First-principles data

formula & symmetry & system & expt. & theory & remark & result \\
\hline
rhombohedral LaFe$_3$B$_4$O$_{12}$ & R32, No. 155 & - & - & DD-RSH-CAM & not the ground state & calculated maximum gap around the Fermi energy 5.616 eV; calculated HOMO-LUMO gap 5.616 eV; largest on-site spin moment 4.474 μ_B \\
Mg2Zn4S5N & Cm & middle pair & - & r²SCAN & - & calculated maximum gap around the Fermi energy 2.660 eV; calculated HOMO-LUMO gap 0.000 eV \\
rhombohedral CuK$_4$RbSb$_2$ & R$\bar{3}$m, rhombohedral & - & - & MS0 & - & calculated maximum gap around the Fermi energy 1.387 eV; calculated HOMO-LUMO gap 1.387 eV \\
bridgmanite (MgSiO3) & Pnma & H substituting for O (4-fold site), 1 in 24 & undoped MgSiO3 (enstatite, Pbca): band gap = 8.8 eV (300 K, normal-incidence specular reflectance) & DD-r2SCANH & - & calculated maximum gap around the Fermi energy 5.232 eV; calculated HOMO-LUMO gap 3.506 eV; total spin moment per cell 1 μ_B; largest on-site spin moment 0.122 μ_B \\
beta-magnesium molybdate & C2/m, No. 12 & substitutional gold on the molybdenum site ($\mathrm{Au_{Mo}}$) (site 1 of 2), site fraction 1/4 & MgMoO4 (C2/m): optical gap = 4.97 eV (the energy at which the edge's Urbach tails converge, from 100 to 500 K, by optical absorption, on a single crystal) & HSE06 & - & calculated maximum gap around the Fermi energy 1.832 eV; calculated HOMO-LUMO gap 1.832 eV; total spin moment per cell 3 μ_B; largest on-site spin moment 0.796 μ_B \\
M'-yttrium tantalate & - & - & optical gap = 5.1 eV (at an unstated temperature, from absorption and luminescence, on a powder) & TM & - & calculated maximum gap around the Fermi energy 4.207 eV; calculated HOMO-LUMO gap 4.207 eV \\
monoclinic Mg$_2$CdZnSe$_4$ & Cm, No. 8 & neutral cadmium self-interstitial ($\mathrm{Cd_{i}}$), 32-atom host supercell & - & TASK & doubtful & calculated maximum gap around the Fermi energy 1.204 eV \\
tetragonal bismuth oxyselenide & I4/mmm, No. 139 & - & - & mBEEF & - & calculated maximum gap around the Fermi energy 0.774 eV; calculated HOMO-LUMO gap 0.774 eV \\